DFT results

r²SCAN gives monoclinic ZnCu2SiSe3S in Cm a lattice thermal conductivity along a at 300 K by the Boltzmann equation in r2SCAN of 5.29 W/(m K), a lattice thermal conductivity along b at 300 K by the Boltzmann equation in r2SCAN of 5.25 W/(m K), a lattice thermal conductivity along c at 300 K by the Boltzmann equation in r2SCAN of 5.24 W/(m K), a free path beyond which half of the heat is carried at 300 K by the Boltzmann equation in r2SCAN of 163.4 nm, a mean lattice thermal conductivity with one isotope of each element at 300 K by the Boltzmann equation in r2SCAN of 5.35 W/(m K) and a share of the heat-carrying phonons' scattering that is by four-phonon collisions at 300 K by the Boltzmann equation in r2SCAN of 11.4 %.
r²SCAN predicts that monoclinic Sn2Mg2As3P in C2 has a lattice thermal conductivity along a at 300 K by the Boltzmann equation in r2SCAN of 13.43 W/(m K), a lattice thermal conductivity along b at 300 K by the Boltzmann equation in r2SCAN of 12.19 W/(m K), a lattice thermal conductivity along c at 300 K by the Boltzmann equation in r2SCAN of 12.01 W/(m K), a free path beyond which half of the heat is carried at 300 K by the Boltzmann equation in r2SCAN of 217.3 nm, a mean lattice thermal conductivity with one isotope of each element at 300 K by the Boltzmann equation in r2SCAN of 13.07 W/(m K) and a share of the heat-carrying phonons' scattering that is by four-phonon collisions at 300 K by the Boltzmann equation in r2SCAN of 9.0 %.
r²SCAN gives tetragonal ZnCdMg6O8 in P4/mmm a lattice thermal conductivity along a at 300 K by the Boltzmann equation in r2SCAN of 11.66 W/(m K), a lattice thermal conductivity along b at 300 K by the Boltzmann equation in r2SCAN of 11.66 W/(m K), a lattice thermal conductivity along c at 300 K by the Boltzmann equation in r2SCAN of 10.71 W/(m K), a free path beyond which half of the heat is carried at 300 K by the Boltzmann equation in r2SCAN of 63.3 nm, a mean lattice thermal conductivity with one isotope of each element at 300 K by the Boltzmann equation in r2SCAN of 11.58 W/(m K) and a share of the heat-carrying phonons' scattering that is by four-phonon collisions at 300 K by the Boltzmann equation in r2SCAN of 7.4 %.
r²SCAN predicts that InGaN2 in P3m1 has a lattice thermal conductivity along a at 300 K by the Boltzmann equation in r2SCAN of 82.96 W/(m K), a lattice thermal conductivity along b at 300 K by the Boltzmann equation in r2SCAN of 82.96 W/(m K), a lattice thermal conductivity along c at 300 K by the Boltzmann equation in r2SCAN of 64.69 W/(m K), a free path beyond which half of the heat is carried at 300 K by the Boltzmann equation in r2SCAN of 213.9 nm, a mean lattice thermal conductivity with one isotope of each element at 300 K by the Boltzmann equation in r2SCAN of 80.28 W/(m K) and a share of the heat-carrying phonons' scattering that is by four-phonon collisions at 300 K by the Boltzmann equation in r2SCAN of 6.0 %.
r²SCAN predicts that triclinic AlInCu2SeS3 in P1 has a lattice thermal conductivity along a at 300 K by the Boltzmann equation in r2SCAN of 5.70 W/(m K), a lattice thermal conductivity along b at 300 K by the Boltzmann equation in r2SCAN of 5.48 W/(m K), a lattice thermal conductivity along c at 300 K by the Boltzmann equation in r2SCAN of 5.54 W/(m K), a free path beyond which half of the heat is carried at 300 K by the Boltzmann equation in r2SCAN of 168.9 nm, a mean lattice thermal conductivity with one isotope of each element at 300 K by the Boltzmann equation in r2SCAN of 5.61 W/(m K) and a share of the heat-carrying phonons' scattering that is by four-phonon collisions at 300 K by the Boltzmann equation in r2SCAN of 13.8 %.
r²SCAN gives Mn7(PO4)6 in P-1 (remark: without scattering by spins) a lattice thermal conductivity along a at 300 K by the Boltzmann equation in r2SCAN of 1.61 W/(m K), a lattice thermal conductivity along b at 300 K by the Boltzmann equation in r2SCAN of 1.12 W/(m K), a lattice thermal conductivity along c at 300 K by the Boltzmann equation in r2SCAN of 1.21 W/(m K), a mean lattice thermal conductivity with one isotope of each element at 300 K by the Boltzmann equation in r2SCAN of 1.26 W/(m K) and a lattice thermal conductivity in its best direction at 300 K by the Boltzmann equation in r2SCAN of 1.62 W/(m K).
r2SCAN+rVV10 predicts that gamma-InSe in R3m has a lattice thermal conductivity along a at 300 K by the Boltzmann equation in r2SCAN of 11.44 W/(m K), a lattice thermal conductivity along b at 300 K by the Boltzmann equation in r2SCAN of 11.44 W/(m K), a lattice thermal conductivity along c at 300 K by the Boltzmann equation in r2SCAN of 1.62 W/(m K), a free path beyond which half of the heat is carried at 300 K by the Boltzmann equation in r2SCAN of 80.5 nm, a mean lattice thermal conductivity with one isotope of each element at 300 K by the Boltzmann equation in r2SCAN of 8.31 W/(m K) and a share of the heat-carrying phonons' scattering that is by four-phonon collisions at 300 K by the Boltzmann equation in r2SCAN of 14.7 %. Measurements on it find a thermal conductivity of 8.5 W/(m K) (in the basal plane, 295 K, beam-offset time-domain thermoreflectance) and a thermal conductivity of 0.76 W/(m K) (along c, 295 K, time-domain thermoreflectance).
r2SCAN+rVV10 gives monoclinic InMgAgTe3 in Cm a lattice thermal conductivity along a at 300 K by the Boltzmann equation in r2SCAN of 1.67 W/(m K), a lattice thermal conductivity along b at 300 K by the Boltzmann equation in r2SCAN of 2.05 W/(m K), a lattice thermal conductivity along c at 300 K by the Boltzmann equation in r2SCAN of 1.56 W/(m K), a free path beyond which half of the heat is carried at 300 K by the Boltzmann equation in r2SCAN of 53.9 nm, a mean lattice thermal conductivity with one isotope of each element at 300 K by the Boltzmann equation in r2SCAN of 1.78 W/(m K) and a share of the heat-carrying phonons' scattering that is by four-phonon collisions at 300 K by the Boltzmann equation in r2SCAN of 31.2 %.
r2SCAN+rVV10 predicts that monoclinic TaCu3TeSe2S in Cm has a lattice thermal conductivity along a at 300 K by the Boltzmann equation in r2SCAN of 5.05 W/(m K), a lattice thermal conductivity along b at 300 K by the Boltzmann equation in r2SCAN of 5.17 W/(m K), a lattice thermal conductivity along c at 300 K by the Boltzmann equation in r2SCAN of 5.10 W/(m K), a free path beyond which half of the heat is carried at 300 K by the Boltzmann equation in r2SCAN of 104.9 nm, a mean lattice thermal conductivity with one isotope of each element at 300 K by the Boltzmann equation in r2SCAN of 5.17 W/(m K) and a share of the heat-carrying phonons' scattering that is by four-phonon collisions at 300 K by the Boltzmann equation in r2SCAN of 8.2 %.
r2SCAN+rVV10 predicts that Bi2Te3 in R-3m has a lattice thermal conductivity along a at 300 K by the Boltzmann equation in r2SCAN of 2.20 W/(m K), a lattice thermal conductivity along b at 300 K by the Boltzmann equation in r2SCAN of 2.20 W/(m K), a lattice thermal conductivity along c at 300 K by the Boltzmann equation in r2SCAN of 0.75 W/(m K), a free path beyond which half of the heat is carried at 300 K by the Boltzmann equation in r2SCAN of 24.1 nm, a mean lattice thermal conductivity with one isotope of each element at 300 K by the Boltzmann equation in r2SCAN of 1.73 W/(m K) and a share of the heat-carrying phonons' scattering that is by four-phonon collisions at 300 K by the Boltzmann equation in r2SCAN of 9.0 %. Experimentally, it has a thermal conductivity of 2 W/(m K) (single crystal, 2.3e+19 carriers per cm³, in the basal plane, 300 K, n-type) and a thermal conductivity of 0.7 W/(m K) (along c, 300 K, lattice part).
r²SCAN gives tetragonal ZnBeSi2As4 in I-4 a lattice thermal conductivity along a at 300 K by the Boltzmann equation in r2SCAN of 40.51 W/(m K), a lattice thermal conductivity along b at 300 K by the Boltzmann equation in r2SCAN of 40.51 W/(m K), a lattice thermal conductivity along c at 300 K by the Boltzmann equation in r2SCAN of 36.37 W/(m K), a free path beyond which half of the heat is carried at 300 K by the Boltzmann equation in r2SCAN of 420.2 nm, a mean lattice thermal conductivity with one isotope of each element at 300 K by the Boltzmann equation in r2SCAN of 40.94 W/(m K) and a share of the heat-carrying phonons' scattering that is by four-phonon collisions at 300 K by the Boltzmann equation in r2SCAN of 8.0 %.
r²SCAN gives monoclinic LaPN2 in C2/c a lattice thermal conductivity along a at 300 K by the Boltzmann equation in r2SCAN of 5.27 W/(m K), a lattice thermal conductivity along b at 300 K by the Boltzmann equation in r2SCAN of 4.25 W/(m K), a lattice thermal conductivity along c at 300 K by the Boltzmann equation in r2SCAN of 5.92 W/(m K), a free path beyond which half of the heat is carried at 300 K by the Boltzmann equation in r2SCAN of 26.6 nm, a mean lattice thermal conductivity with one isotope of each element at 300 K by the Boltzmann equation in r2SCAN of 4.88 W/(m K) and a share of the heat-carrying phonons' scattering that is by four-phonon collisions at 300 K by the Boltzmann equation in r2SCAN of 20.6 %.
r2SCAN+rVV10 predicts that tetragonal SnGa2CaAs4 in I-42m has a lattice thermal conductivity along a at 300 K by the Boltzmann equation in r2SCAN of 2.43 W/(m K), a lattice thermal conductivity along b at 300 K by the Boltzmann equation in r2SCAN of 2.43 W/(m K), a lattice thermal conductivity along c at 300 K by the Boltzmann equation in r2SCAN of 1.89 W/(m K), a free path beyond which half of the heat is carried at 300 K by the Boltzmann equation in r2SCAN of 8.1 nm, a mean lattice thermal conductivity with one isotope of each element at 300 K by the Boltzmann equation in r2SCAN of 2.26 W/(m K) and a share of the heat-carrying phonons' scattering that is by four-phonon collisions at 300 K by the Boltzmann equation in r2SCAN of 11.3 %.
r²SCAN predicts that monoclinic Ho2C2Te in C2/c (remark: without scattering by electrons; metallic, and in good metals electrons carry most of the heat; the lattice part leaves out scattering by electrons, so may be too high) has a lattice thermal conductivity along a at 300 K by the Boltzmann equation in r2SCAN of 2.50 W/(m K), a lattice thermal conductivity along b at 300 K by the Boltzmann equation in r2SCAN of 1.79 W/(m K), a lattice thermal conductivity along c at 300 K by the Boltzmann equation in r2SCAN of 2.18 W/(m K), a mean lattice thermal conductivity with one isotope of each element at 300 K by the Boltzmann equation in r2SCAN of 2.21 W/(m K) and a lattice thermal conductivity in its best direction at 300 K by the Boltzmann equation in r2SCAN of 2.72 W/(m K).
r²SCAN predicts that triclinic VZn2BiO6 in P-1 has a lattice thermal conductivity along a at 300 K by the Boltzmann equation in r2SCAN of 1.77 W/(m K), a lattice thermal conductivity along b at 300 K by the Boltzmann equation in r2SCAN of 2.06 W/(m K), a lattice thermal conductivity along c at 300 K by the Boltzmann equation in r2SCAN of 1.41 W/(m K), a free path beyond which half of the heat is carried at 300 K by the Boltzmann equation in r2SCAN of 16.5 nm, a mean lattice thermal conductivity with one isotope of each element at 300 K by the Boltzmann equation in r2SCAN of 1.77 W/(m K) and a share of the heat-carrying phonons' scattering that is by four-phonon collisions at 300 K by the Boltzmann equation in r2SCAN of 19.3 %.
r²SCAN gives tetragonal MgBi2O6 in P42/mnm a lattice thermal conductivity along a at 300 K by the Boltzmann equation in r2SCAN of 13.26 W/(m K), a lattice thermal conductivity along b at 300 K by the Boltzmann equation in r2SCAN of 13.26 W/(m K), a lattice thermal conductivity along c at 300 K by the Boltzmann equation in r2SCAN of 13.79 W/(m K), a free path beyond which half of the heat is carried at 300 K by the Boltzmann equation in r2SCAN of 73.9 nm, a mean lattice thermal conductivity with one isotope of each element at 300 K by the Boltzmann equation in r2SCAN of 13.48 W/(m K) and a share of the heat-carrying phonons' scattering that is by four-phonon collisions at 300 K by the Boltzmann equation in r2SCAN of 4.9 %.
r2SCAN+rVV10 gives rhombohedral PdHf4C3 in R-3m (remark: without scattering by electrons; metallic, and in good metals electrons carry most of the heat; the lattice part leaves out scattering by electrons, so may be too high) a lattice thermal conductivity along a at 300 K by the Boltzmann equation in r2SCAN of 6.97 W/(m K), a lattice thermal conductivity along b at 300 K by the Boltzmann equation in r2SCAN of 6.97 W/(m K), a lattice thermal conductivity along c at 300 K by the Boltzmann equation in r2SCAN of 2.94 W/(m K), a mean lattice thermal conductivity with one isotope of each element at 300 K by the Boltzmann equation in r2SCAN of 5.76 W/(m K) and a lattice thermal conductivity in its best direction at 300 K by the Boltzmann equation in r2SCAN of 6.97 W/(m K).
r2SCAN+D4 predicts that SiTe in Cmc21 has a lattice thermal conductivity along a at 300 K by the Boltzmann equation in r2SCAN of 13.60 W/(m K), a lattice thermal conductivity along b at 300 K by the Boltzmann equation in r2SCAN of 1.34 W/(m K), a lattice thermal conductivity along c at 300 K by the Boltzmann equation in r2SCAN of 14.19 W/(m K), a share of the heat-carrying phonons' scattering that is by four-phonon collisions at 300 K by the Boltzmann equation in r2SCAN of 10.0 %, a free path beyond which half of the heat is carried at 300 K by the Boltzmann equation in r2SCAN of 28.4 nm and a mean lattice thermal conductivity with one isotope of each element at 300 K by the Boltzmann equation in r2SCAN of 10.19 W/(m K).
r2SCAN+rVV10 gives orthorhombic ZnHg2S3 in Cmc21 a lattice thermal conductivity along a at 300 K by the Boltzmann equation in r2SCAN of 0.56 W/(m K), a lattice thermal conductivity along b at 300 K by the Boltzmann equation in r2SCAN of 0.59 W/(m K), a lattice thermal conductivity along c at 300 K by the Boltzmann equation in r2SCAN of 0.88 W/(m K), a free path beyond which half of the heat is carried at 300 K by the Boltzmann equation in r2SCAN of 13.9 nm, a mean lattice thermal conductivity with one isotope of each element at 300 K by the Boltzmann equation in r2SCAN of 0.68 W/(m K) and a share of the heat-carrying phonons' scattering that is by four-phonon collisions at 300 K by the Boltzmann equation in r2SCAN of 37.7 %.
r²SCAN gives trigonal Ta4Ra5O15 in P-3m1 a lattice thermal conductivity along a at 300 K by the Boltzmann equation in r2SCAN of 3.08 W/(m K), a lattice thermal conductivity along b at 300 K by the Boltzmann equation in r2SCAN of 3.08 W/(m K), a lattice thermal conductivity along c at 300 K by the Boltzmann equation in r2SCAN of 2.22 W/(m K), a free path beyond which half of the heat is carried at 300 K by the Boltzmann equation in r2SCAN of 27.2 nm, a mean lattice thermal conductivity with one isotope of each element at 300 K by the Boltzmann equation in r2SCAN of 2.80 W/(m K) and a share of the heat-carrying phonons' scattering that is by four-phonon collisions at 300 K by the Boltzmann equation in r2SCAN of 7.5 %.
r2SCAN+rVV10 gives tetragonal Al2BiS4 in P4/nnc a lattice thermal conductivity along a at 300 K by the Boltzmann equation in r2SCAN of 4.24 W/(m K), a lattice thermal conductivity along b at 300 K by the Boltzmann equation in r2SCAN of 4.24 W/(m K), a lattice thermal conductivity along c at 300 K by the Boltzmann equation in r2SCAN of 8.82 W/(m K), a free path beyond which half of the heat is carried at 300 K by the Boltzmann equation in r2SCAN of 63.9 nm, a mean lattice thermal conductivity with one isotope of each element at 300 K by the Boltzmann equation in r2SCAN of 5.82 W/(m K) and a share of the heat-carrying phonons' scattering that is by four-phonon collisions at 300 K by the Boltzmann equation in r2SCAN of 6.6 %.
r²SCAN predicts that Sr2HfO4 in P42/ncm has a lattice thermal conductivity along a at 300 K by the Boltzmann equation in r2SCAN of 2.75 W/(m K), a lattice thermal conductivity along b at 300 K by the Boltzmann equation in r2SCAN of 2.75 W/(m K), a lattice thermal conductivity along c at 300 K by the Boltzmann equation in r2SCAN of 1.53 W/(m K), a free path beyond which half of the heat is carried at 300 K by the Boltzmann equation in r2SCAN of 6.2 nm, a mean lattice thermal conductivity with one isotope of each element at 300 K by the Boltzmann equation in r2SCAN of 2.35 W/(m K) and a share of the heat-carrying phonons' scattering that is by four-phonon collisions at 300 K by the Boltzmann equation in r2SCAN of 11.3 %.
r²SCAN predicts that cubic BeCd3Te4 in P-43m has a lattice thermal conductivity along a at 300 K by the Boltzmann equation in r2SCAN of 4.71 W/(m K), a lattice thermal conductivity along b at 300 K by the Boltzmann equation in r2SCAN of 4.71 W/(m K), a lattice thermal conductivity along c at 300 K by the Boltzmann equation in r2SCAN of 4.71 W/(m K), a free path beyond which half of the heat is carried at 300 K by the Boltzmann equation in r2SCAN of 77.9 nm, a mean lattice thermal conductivity with one isotope of each element at 300 K by the Boltzmann equation in r2SCAN of 4.82 W/(m K) and a share of the heat-carrying phonons' scattering that is by four-phonon collisions at 300 K by the Boltzmann equation in r2SCAN of 20.7 %.
r²SCAN gives monoclinic BaSiO3 in P21/c a lattice thermal conductivity along a at 300 K by the Boltzmann equation in r2SCAN of 1.81 W/(m K), a lattice thermal conductivity along b at 300 K by the Boltzmann equation in r2SCAN of 1.75 W/(m K), a lattice thermal conductivity along c at 300 K by the Boltzmann equation in r2SCAN of 1.78 W/(m K), a free path beyond which half of the heat is carried at 300 K by the Boltzmann equation in r2SCAN of 27.1 nm, a mean lattice thermal conductivity with one isotope of each element at 300 K by the Boltzmann equation in r2SCAN of 1.74 W/(m K) and a share of the heat-carrying phonons' scattering that is by four-phonon collisions at 300 K by the Boltzmann equation in r2SCAN of 8.4 %.